rev-vdW-DF2 run on CsBiGeS4 (space group P21/c) finished: volume per atom = 28.4 Å³ per atom [experiment: volume 28.72 Å³/atom (153 K, diffraction)]
optB86b-vdW run on FeB-type lanthanum monosilicide (space group Pnma, no. 62) finished: volume per atom = 25.2 Å³ per atom [experiment: volume 25.16 Å³/atom (diffraction)]